Computed values

According to DFT-PBE, monoclinic Cd3STe2 [#8] has an energy of formation of -0.48 eV per atom. According to DFT-PBE, monoclinic AlInSc2N4 [#12] has a bulk modulus of 198 GPa. At the DFT-PBEsol level, the (001) facet of orthorhombic MoW2Si6 [#21] (film thickness 19.8 Å) shows a surface energy of 2.25 J/m². According to PET-OMat-S+D3(BJ) (machine-learned potential), tetragonal ordered Hf0.75Ti0.25O2 [#121] has a volume of 10.9 Å³ per atom. Measurements on ZnO (P63mc) find a = 3.25, c = 5.204 Å (bulk). At the DFT-PBEsol level, B4 zinc oxide shows a lattice constant a of 3.237 Å and a lattice constant c of 5.227 Å. At the HSE06@PBE level, a free-standing 2D crystal of monoclinic AlB3N2P2 [#8] (2L) (remark: doubtful) shows an electron affinity of 3.40 eV. At the r²SCAN+D3(BJ)-ATM level, the (001) facet of orthorhombic PtRu2 [#71] (film thickness 8.3 Å) shows a density of states within about 0.2 eV of the Fermi level of 1.658 states/eV per atom. Experiment gives Mg0.4Zn0.6O (alloy, wurtzite, P63mc) an optical gap of 4.35 eV (film, 298 K, approximate, excitonic absorption edge, barrier layers, optical transmittance). According to PW91, a neutral zinc vacancy defect (Vac(Zn)) (site 2 of 3) in rhombohedral ordered Mg0.4Zn0.6O [#160] (periodic cell with 30 atoms) has a calculated widest gap near the Fermi level of 1.536 eV and a calculated gap between filled and empty levels of 0.000 eV. According to DFT-PBE, the (010) facet of monoclinic Bi3Sb [#8] (film thickness 6.8 Å) has a surface energy of 0.36 J/m². According to DFT-PBEsol, the (010) facet of orthorhombic tantalum pentoxide [#59] (film thickness 6.6 Å) has an ionization potential of 5.67 eV. At the DFT-HSE06 level, a silver-on-magnesium substitution (Ag(Mg)) (6-fold site) in alpha-magnesium antimonide (1-in-27 doping, with -1.5% equibiaxial strain parallel to (0001)) shows a largest spin moment on one atom of 0.040 μB. As measured, GaV4S8 (R3m) has an ordered moment of 0.3 μB (for V, the larger of two sites' moments, at 1.5 K, by neutron diffraction, on a powder). At the DFT-PBEsol level, cubic GaV4S8 shows a density of states within about 0.4 eV of the Fermi level of 0.537 states/eV per atom, a spin polarisation near the Fermi level of 4.64 % and a largest spin moment on one atom of 1.022 μB. According to DFT-PBEsol, trigonal CoMnBa2O6 [#164] has a density of states within about 0.4 eV of the Fermi level of 0.365 states/eV per atom, a spin polarisation near the Fermi level of 89.01 % and a largest spin moment on one atom of 2.146 μB. At the DFT-r2SCAN level, the (11-20) facet of rhombohedral Pb5S3SeTe [#160] (film thickness 8.6 Å) shows a calculated smallest direct gap of 1.473 eV. At the DFT-PBEsol level, a silicon-on-nitrogen substitution (Si(N)) (next to 3 Al and 1 In) in monoclinic ordered In0.5Al0.5N [#8] (at a (10-10) biaxial strain of +1% (ordered structure's axes), site fraction 1/16) shows a substitution energy of 4.38 eV. According to WC, the (010) facet of orthorhombic cobalt monoboride [#62] (film thickness 7.6 Å) has a work function of 5.22 eV.